Computed values

| crystal | space group | lab value | theory | remark | result |
|---|---|---|---|---|---|
| Ca$_2$Cu$_4$SeS$_3$ | Cm, monoclinic | - | GGA-PBEsol | - | minimum optical phonon frequency ω$_{min}$ at the Γ point (imaginary modes negative) 63.29 cm^-1 |
| Ni2AgAu | P2/m | - | GGA-PBEsol | without LO-TO splitting | highest optical phonon frequency at Γ 255 cm^-1 |
| MgSe | Pmmn, orthorhombic | MgSe (Fm-3m): bulk modulus = 62.8 GPa (powder, energy-dispersive X-ray diffraction under pressure) | GGA-PBEsol | - | bulk modulus B$_0$ 32 GPa |
| TeCl$_3$ | Cm, monoclinic | - | HSE06+D3 | - | cell parameter a 6.629 Å; b lattice parameter 11.81 Å; unit cell dimension c 7.013 Å; volumetric mass density 2.997 g/cc; average distance from each atom to its closest neighbor 2.449 Å; cell angle beta (conventional cell) 109.2 degrees |